MoNi3 (Pmmn), (100) surface, 4.1 Å film by GGA-PBE => density of states within about 0.2 eV of the Fermi level 0.798 states/eV per atom
monoclinic AlGaO₃, (1 0 0) facet, 15.7 Å thick layer by PET-MAD-S 1.6+D3(BJ) (machine-learned potential) => surface energy 1.21 J/m²
Pd (Fm3̄m, cubic), (1 1 1) facet, 13.7 Å thick layer by GGA-PBE => surface energy 1.30 J/m² [expt.: Pd (fcc, Fm-3m): mean surface energy = 2.1 J/m²]
TiMo₂ (Fmmm, orthorhombic) by GGA-PBEsol => density of states within about 0.2 eV of the Fermi level 1.061 states/eV per atom, mean Fermi velocity 4.497 10⁵ m/s
LaRu₃Si₂ (P6/mmm, hexagonal) by GGA-PBE => lattice constant a 5.700 Å, lattice constant c 3.593 Å [expt.: a = 5.676, c = 3.558 Å (powder XRD at room temperature)]
ordered Sn₀.₁₂₅Ge₀.₇₅Si₀.₁₂₅ (P3m1, trigonal), B_Si defect, 1 out of 4 by GGA-PBEsol (remark: doubtful) => density of states within about 0.4 eV of the Fermi level 0.092 states/eV per atom
chalcopyrite ZnSiAs₂, Al_Si defect, 1 out of 8 by r²SCAN => substitution energy -0.15 eV
α-Ga2O3 (R-3c) by r²SCAN => elastic constant C44 87.59 GPa, Poisson's ratio (Hill average) 0.307, longitudinal speed of sound in a polycrystal 7.603 km/s, transverse speed of sound in a polycrystal 4.009 km/s, elastic Debye temperature 627.0 K [expt.: Ga2O3 (C2/m): Poisson's ratio = 0.31 (single crystal, resonant ultrasound spectroscopy), Debye temperature = 738 K]
In₂NP, (100) surface slab, thickness: approx. 8 Å, indexing: ordered cell, substitution: As for outermost P by GGA-PBEsol => mean distance to the nearest neighbour 2.220 Å, height between the outermost atoms 6.987 Å, distance from a replaced site to the nearest atom of the rest of the film 2.600 Å
ordered W₀.₅Mo₀.₅P₁.₅As₀.₅ (Cm, monoclinic), neutral V_Mo defect, 36-atom supercell, referenced to the pure elements by GGA-PBEsol => formation energy 3.29 eV
ordered AlP₀.₆As₀.₄ (R3m, rhombohedral), (112̄0) facet, 4.0 Å thick layer by GGA-PBE => calculated band gap 2.13 eV
CuInSSe (P3m1), Pb substituting for In, 1 in 9 by DFT-LDA => density of states within about 0.4 eV of the Fermi level 0.190 states/eV per atom
CsMn₂P₂ (I4/mmm, tetragonal), (1 0 1) facet, 7.4 Å thick layer by DFT-LDA => work function 3.64 eV
half-Heusler TaFeSb (F-43m), (110) surface, 14.7 Å film by GGA-PBE (remark: doubtful) => surface energy 2.04 J/m²
bixbyite Y₂O₃, neutral V_Y defect (site 1 of 2), supercell of 40 atoms, under yttrium-rich conditions by WC (remark: doubtful: it includes the strain energy of another functional's geometry) => formation energy 14.38 eV
RhIrO₄ (Cmmm, orthorhombic), (0 1 0) facet, 12.7 Å thick layer by GGA-PBEsol => work function 6.22 eV
HfGeO₄ (Cmmm, orthorhombic), (1 0 0) facet, 6.5 Å thick layer by GGA-PBE => ionization potential 8.17 eV
In₆Te₅S, nanosheet by CHGNet 0.3.0 (machine-learned potential) (remark: doubtful: the cell and its end members may not have kept one structure) => energy of mixing from InTe and InS as such sheets 2.402 meV/atom
Ni₂P (P31m, trigonal), neutral V_Ni defect (11-fold site), supercell of 27 atoms, under phosphorus-rich conditions by GGA-PBE => formation energy -0.24 eV
BaSnHf₂O₆ (Pmm2, orthorhombic) by GGA-PBEsol => calculated widest gap near the Fermi level 3.155 eV, calculated gap between filled and empty levels 3.155 eV
TiVO₄ (P4̄2₁m, tetragonal), (1 0 0) facet, 4.6 Å thick layer by GGA-PBEsol => density of states within about 0.2 eV of the Fermi level 0.376 states/eV per atom, spin polarisation near the Fermi level 92.86 %, largest spin moment on one atom 0.636 μB
Pb₃SnSeTe₃ (P4/mmm, tetragonal), (1 1 0) facet, 9.7 Å thick layer by r²SCAN (remark: doubtful: it includes the strain energy of another functional's geometry) => surface energy 0.21 J/m²
delta-AuSn (P6₃/mmc, hexagonal) by r²SCAN (remark: doubtful: it includes the strain energy of another functional's geometry) => formation energy -0.15 eV per atom [expt.: formation enthalpy = -30.1 kJ/mol (NiAs type, 298 K)]
ordered Zr₀.₅Ti₀.₅VCo₂Si₂ (Pm, monoclinic) by DFT-LDA (remark: doubtful: it includes the strain energy of another functional's geometry) => formation energy -0.70 eV per atom